Computed values

PBEsol gives BeCd2Se3 (P3m1) a volume of 24.2 Å³ per atom.
r²SCAN gives rhombohedral InB<sub>4</sub>NAs<sub>4</sub> (No. 160) (-1.2% biaxial strain in the (10-10) plane) a volume of 13.9 Å³ per atom.
HSE06 gives monoclinic Si<sub>2</sub>GeC (No. 8) a volume of 15.8 Å³ per atom.
r²SCAN predicts that trigonal AgAlS<sub>2</sub> (No. 156) has a volume of 18.3 Å³ per atom. In the lab, AgAlS2 (P3m1) shows a volume of 18.14 Å³/atom (diffraction).
PET-MAD-S 1.6+D3(BJ) (machine-learned potential) gives Cd2SnO4 (Pbam) (+2.25% uniaxial strain along [001]) a volume of 12.7 Å³ per atom. When unstrained Cd2SnO4 (Pbam) is measured, the volume is 12.51 Å³/atom (diffraction).
optPBE-vdW predicts that rhombohedral Sc<sub>2</sub>Co<sub>3</sub>Ga (No. 166) (at 5 GPa) has a volume of 13.8 Å³ per atom.
r2SCAN+D3(BJ)-ATM gives rhombohedral ordered Cd<sub>0.6</sub>Zn<sub>0.4</sub>S<sub>0.8</sub>Se<sub>0.2</sub> (No. 160) (-1% uniaxial strain along [11-20]) a volume of 23.2 Å³ per atom.
LDA gives tetragonal Ru<sub>2</sub>Pt<sub>3</sub>Ag (No. 123) a volume of 14.4 Å³ per atom.
PBEsol gives monoclinic ordered AgAl<sub>0.5</sub>Ga<sub>0.5</sub>SeTe (No. 5) a volume of 26.9 Å³ per atom.
MACE-MPA-0 (machine-learned potential) predicts that trigonal BePb<sub>2</sub>SSe<sub>2</sub> (No. 164) has a volume of 23.2 Å³ per atom.
LDA predicts that Sb2O2Se (I4/mmm) has a volume of 16.2 Å³ per atom.
r2SCAN-L predicts that tetragonal Ca<sub>2</sub>OTe (No. 129) has a volume of 22.7 Å³ per atom.
PBEsol predicts that trigonal ordered Al<sub>0.25</sub>Ga<sub>0.75</sub>P<sub>0.75</sub>Sb<sub>0.25</sub> (No. 156) has a volume of 22.1 Å³ per atom.
PBEsol predicts that tetragonal Mg<sub>2</sub>ScZrAu<sub>2</sub>Cu<sub>2</sub> (No. 115) has a volume of 17.0 Å³ per atom.
vdW-DF-cx predicts that GeSiO4 (Cmmm) has a volume of 8.8 Å³ per atom.
PET-MAD-S 1.6 (machine-learned potential) predicts that tetragonal Ca<sub>4</sub>SbTe<sub>2</sub>Cl (No. 139) has a volume of 31.4 Å³ per atom.
GAM predicts that tetragonal HfPt<sub>2</sub>Cu (No. 123) has a volume of 16.0 Å³ per atom.
SevenNet-l3i5 (machine-learned potential) gives tetragonal Li<sub>2</sub>MnSnSe<sub>4</sub> (No. 82) (+1.5% biaxial strain in the (001) plane) a volume of 26.5 Å³ per atom.
r2SCAN+SOC predicts that monoclinic Zn<sub>2</sub>Al (No. 12) has a volume of 15.0 Å³ per atom.
PBEsol gives cubic SrPd<sub>4</sub>Ag (No. 216) a volume of 17.9 Å³ per atom.
PET-OMAD-S (machine-learned potential) gives rhombohedral ordered AlP<sub>0.4</sub>As<sub>0.4</sub>Sb<sub>0.2</sub> (No. 160) a volume of 23.0 Å³ per atom.
SCAN+rVV10 predicts that beta-PbO has a volume of 19.0 Å³ per atom. When PbO (Pbcm) is measured, the volume is 19.22 Å³/atom (diffraction).
HISS+SOC gives orthorhombic W<sub>2</sub>Nb (No. 63) (-2.4% biaxial strain in the (100) plane) a volume of 15.9 Å³ per atom.
PBEsol gives triclinic Be<sub>2</sub>Al<sub>2</sub>Si<sub>2</sub>P<sub>5</sub>N (No. 1) (-2.4% uniaxial strain along [100]) a volume of 15.6 Å³ per atom.
WC gives B3 MgTe (-1% biaxial strain in the (111) plane) a volume of 33.0 Å³ per atom. In the lab, unstrained MgTe (P63mc) shows a volume of 32.42 Å³/atom (diffraction).
PBEsol gives tetragonal LuZrTi<sub>2</sub>P<sub>2</sub> (No. 107) (+0.75% biaxial strain in the (001) plane) a volume of 16.7 Å³ per atom.
r²SCAN predicts that tetragonal MgZr<sub>2</sub>In<sub>3</sub> (No. 123) has a volume of 22.1 Å³ per atom.
MACE-MPA-0 (machine-learned potential) gives Au3InSnBi (R3) a volume of 23.9 Å³ per atom.
r2SCAN+SOC gives orthorhombic Hf<sub>3</sub>TiCN<sub>3</sub> (No. 71) a volume of 11.3 Å³ per atom.
PET-OMat-S (machine-learned potential) gives monoclinic ordered CuBS<sub>1.5</sub>Se<sub>0.5</sub> (No. 5) (-2% biaxial strain in the (001) plane) a volume of 14.5 Å³ per atom.
PBEsol predicts that monoclinic Ti<sub>4</sub>TaWAl<sub>6</sub> (No. 12) has a volume of 15.7 Å³ per atom.
HSE06 gives orthorhombic Mg<sub>3</sub>RhGa<sub>2</sub> (No. 71) (+2% uniaxial strain along [100]) (remark: doubtful: it relaxed to a cell whose proportions differ from the given one's by over 8%) a volume of 18.1 Å³ per atom.